First-principles data

| compound | symmetry | system | functional | mean atomic volume [Å³/atom] | experiment |
|---|---|---|---|---|---|
| XeC2O4F2 | C2/m, No. 12 | - | r²SCAN+D3(BJ) | 16.2 | - |
| Ba2Cu2BiAs | P-6m2 | P-6m2 order with 0% unlike pairs | PET-MAD-S 1.6 (machine-learned potential) | 28.0 | - |
| SnAuSb | P-43m, No. 215 | - | MS0 | 25.1 | - |
| cubic Hf3N4 | - | +1.2% uniaxial strain along [111] | PET-OMat-S (machine-learned potential) | 10.9 | unstrained Hf3N4 (I-43d): volume = 10.75 Å³/atom (diffraction) |